Computed values

At the optB88-vdW level, YW4Cu3O12 (Im-3) shows a density of states within about 0.4 eV of the Fermi level of 0.478 states/eV per atom.
At the r2SCAN meta-GGA level, Mo2Co5NiAl4 (I4/mmm) shows a density of states within about 0.4 eV of the Fermi level of 0.611 states/eV per atom, a shear modulus (Hill average) of 121.9 GPa, a Young's modulus (Hill average) of 308.7 GPa, an elastic constant C11 of 372.1 GPa, an elastic constant C12 of 123.3 GPa and an elastic constant C13 of 177.3 GPa.
At the mBEEF level, Hf5In11 (P4mm) shows a density of states within about 0.4 eV of the Fermi level of 0.389 states/eV per atom.
According to HSE06 hybrid DFT, Al2TiN3 (Cmmm) (lattice fixed to that of Sc2TiN3) has a density of states within about 0.4 eV of the Fermi level of 0.168 states/eV per atom.
At the HSE12s level, CoRuAg16 (C2/m) shows a density of states within about 0.4 eV of the Fermi level of 0.256 states/eV per atom, a spin polarisation near the Fermi level of -9.85 % and a largest spin moment on one atom of 2.042 μB.
According to DFT (PBEsol), Ir21B6Sn2 (Fm-3m) has a density of states within about 0.4 eV of the Fermi level of 0.664 states/eV per atom.
At the DFT (PBEsol) level, Fe9Al2Zn (P-3m1) shows a density of states within about 0.4 eV of the Fermi level of 0.799 states/eV per atom, a spin polarisation near the Fermi level of -9.71 %, a shear modulus (Hill average) of 54.52 GPa, a Young's modulus (Hill average) of 147.8 GPa, an elastic constant C11 of 314.5 GPa and an elastic constant C12 of 120.8 GPa.
According to r2SCAN meta-GGA, Ba2SrY3Ag3In3 (Imm2) has a density of states within about 0.4 eV of the Fermi level of 0.650 states/eV per atom.
According to DFT (PBEsol), Ag2Cr2TiSe6 (P-31m) has a density of states within about 0.4 eV of the Fermi level of 0.278 states/eV per atom, a spin polarisation near the Fermi level of 16.65 % and a largest spin moment on one atom of 2.862 μB.
According to r2SCAN+SOC, ErPtSb (P4_2/mmc) has a density of states within about 0.4 eV of the Fermi level of 1.464 states/eV per atom, a largest spin moment on one atom of 2.710 μB and a largest orbital moment on one atom, in size of 1.087 μB.
According to optPBE-vdW, UIr (P2_1/c) (+1.5% [010] uniaxial strain) has a density of states within about 0.4 eV of the Fermi level of 2.435 states/eV per atom, a spin polarisation near the Fermi level of 44.99 % and a largest spin moment on one atom of 1.413 μB. When unstrained UIr (P21/c) is measured, the ordered moment is 0.6 μB (for U).
At the r2SCAN meta-GGA level, CoIn2 (Fddd) (5 GPa) shows a density of states within about 0.4 eV of the Fermi level of 0.834 states/eV per atom.